{"compound": "trigonal Zn2Cd4SeTe5", "space_group": "P3m1", "system": "(0001) biaxial strain, ε = -1.5%", "method": "r2SCAN meta-GGA", "calculated VBM–CBM gap [eV]": 0.94}
{"compound": "hexagonal KCaScF6", "space_group": "P-6", "method": "r2SCAN meta-GGA", "total (electronic + ionic) dielectric constant": 11.9}
{"compound": "monoclinic SiO2 (silicon(IV) oxide)", "space_group": "P2_1/c", "system": "(001) biaxial strain, ε = -1.6%", "method": "non-SCC DFTB (tight binding)", "strain energy per atom [meV/atom]": 0.551, "average in-plane stress (σ_xx + σ_yy)/2 (tensile > 0) [GPa]": -0.550}
{"compound": "orthorhombic Co9Al2Ga", "space_group": "Immm", "method": "rev-vdW-DF2", "electronic density of states near the Fermi level (within about 0.4 eV) [states/eV per atom]": 1.204, "near-E_F spin polarization [%]": -63.30, "largest local magnetic moment (spin contribution) [Bohr magnetons]": 1.623}
{"compound": "Ti3Cu2Pd", "space_group": "P4/mmm", "method": "DFT (PBEsol)", "E_f [eV atom⁻¹]": -0.22}
{"compound": "monoclinic SnPb3Cl8", "space_group": "Cm", "method": "TM", "m_e* [m₀]": 0.65}
{"compound": "hexagonal PbTe (lead monotelluride)", "space_group": "P6_3/mmc", "system": "(11-20) biaxial strain, ε_∥ = +2.4%, ε_⊥ = 0", "method": "r2SCAN meta-GGA", "strain energy per atom [meV/atom]": 11.95, "average in-plane stress (σ_xx + σ_yy)/2 (tensile > 0) [GPa]": 2.142}
{"compound": "rhombohedral WSSe", "space_group": "R3m", "system": "(0001) biaxial strain, ε = +1.5%", "method": "HSE06+D3(BJ)", "cell volume per atom [Å³ per atom]": 18.1}
{"compound": "orthorhombic Ba2La2AsP", "space_group": "Imma", "method": "r2SCAN meta-GGA", "remark": "without LO-TO splitting", "ω_max(Γ) [cm⁻¹]": 187}
{"compound": "cubic MgTaRuIr", "space_group": "F-43m", "method": "PET-OMAD-S (machine-learned potential)", "cell volume per atom [Å³ per atom]": 14.9}
{"compound": "orthorhombic ZrNb2WP4", "space_group": "Pmm2", "method": "r2SCAN+SOC", "E_f [eV atom⁻¹]": -0.97}
{"compound": "orthorhombic Sr2CdBi2", "space_group": "Cmc2_1", "method": "HSE06 hybrid DFT", "E_f [eV atom⁻¹]": -0.85}
{"compound": "trigonal HgMg3S2Te2", "space_group": "P3m1", "method": "MACE-MPA-0 (machine-learned potential)", "cell volume per atom [Å³ per atom]": 29.4}
{"compound": "L12 TiCo3", "system": "(110) biaxial strain, ε = -2.4%", "method": "MS-B86bl", "remark": "doubtful", "total magnetic moment per atom [μ_B/atom]": 0.69}
{"compound": "NiAs-type AuSn", "system": "[11-20] axis strained uniaxially by -0.5%", "method": "PET-OMat-S (machine-learned potential)", "strain energy per atom [meV/atom]": 0.079, "uniaxial stress (+ tensile, − compressive) [GPa]": -0.221}
{"compound": "rhombohedral SrZnO2 (strontium zincate)", "space_group": "R-3m", "method": "DFT (PBEsol)", "calculated VBM–CBM gap [eV]": 2.24, "observed": "SrZnO2 (Pnma): band gap = 3.95 eV (nanostructure, optical absorption edge)"}
{"compound": "RbSrIrH6", "space_group": "F-43m", "method": "r2SCAN meta-GGA", "total (electronic + ionic) dielectric constant": 8.5}
{"compound": "cubic PbWO3", "space_group": "Pm-3m", "method": "DFT (PBEsol)", "lowest Γ-point phonon frequency excluding acoustic modes (imaginary reported as negative) [cm⁻¹]": 62.81}
{"compound": "trigonal Hf2TiTe6", "space_group": "P-3m1", "system": "(0001) biaxial strain, ε = -2%", "method": "r2SCAN+D3(BJ)-ATM", "cell volume per atom [Å³ per atom]": 29.0}
{"compound": "Sr3Mg2Cu2As4", "space_group": "P-3m1", "method": "DFT (PBEsol)", "hole effective mass m_h* harmonically averaged over directions [m₀]": 0.109, "G_VRH [GPa]": 41.61, "Hill-averaged Young's modulus [GPa]": 100.8, "C11 [GPa]": 127.1, "C12 [GPa]": 36.84}
{"compound": "cubic LaRu2", "space_group": "Fd-3m", "system": "lattice fixed to that of LaCo2", "method": "DFT (PBEsol)", "electronic density of states near the Fermi level (within about 0.2 eV) [states/eV per atom]": 1.277}
{"compound": "SrSiN2", "space_group": "I-42d", "method": "HSE06+BSE", "E_B of the lowest-lying direct exciton [eV]": 0.400, "lowest dipole-allowed exciton energy [eV]": 4.421, "RI at 589 nm (incl. excitons)": 2.357}
{"compound": "monoclinic MgCd2PClI2", "space_group": "Pm", "method": "r2SCAN meta-GGA", "remark": "without LO-TO splitting", "ω_max(Γ) [cm⁻¹]": 356}
{"compound": "monoclinic CdGeAsSb", "space_group": "Cc", "system": "(100) biaxial strain, ε = +2%", "method": "DFT-LDA", "remark": "without LO-TO splitting", "ω_max(Γ) [cm⁻¹]": 241}
{"compound": "Ta2W3Nb2", "space_group": "R-3m", "method": "optB88-vdW", "remark": "doubtful: it includes the strain energy of another functional's geometry", "E_f [eV atom⁻¹]": -0.05}
{"compound": "tetragonal ScZr2", "space_group": "I4/mmm", "method": "MACE-MPA-0 (machine-learned potential)", "remark": "without LO-TO splitting", "ω_max(Γ) [cm⁻¹]": 120}
{"compound": "monoclinic ordered Zr0.5Ti0.5S2", "space_group": "P2/m", "method": "r2SCAN+D3(BJ)", "lowest Γ-point phonon frequency excluding acoustic modes (imaginary reported as negative) [cm⁻¹]": 72.47}
{"compound": "tetragonal MnGaGe", "space_group": "P4/nmm", "system": "[100] axis strained uniaxially by -2.4%", "method": "DFT (PBEsol)", "remark": "without LO-TO splitting", "ω_max(Γ) [cm⁻¹]": 282}
{"compound": "AlNbO4", "space_group": "I41md", "method": "mBJ", "hole effective mass m_h* harmonically averaged over directions [m₀]": 1.998}
{"compound": "monoclinic Cu2ZnSnS2TeSe", "space_group": "Cm", "method": "DFT (PBEsol)", "E_f [eV atom⁻¹]": -0.35}
{"compound": "rhombohedral CdGa4P4Se", "space_group": "R3m", "system": "[0001] axis strained uniaxially by +1%", "method": "r2SCAN+SOC", "strain energy per atom [meV/atom]": 1.026, "uniaxial stress (+ tensile, − compressive) [GPa]": 1.522}
{"compound": "tetragonal Y4Ti4Si3Ge", "space_group": "I4mm", "method": "DFT (PBEsol)", "cell volume per atom [Å³ per atom]": 20.1}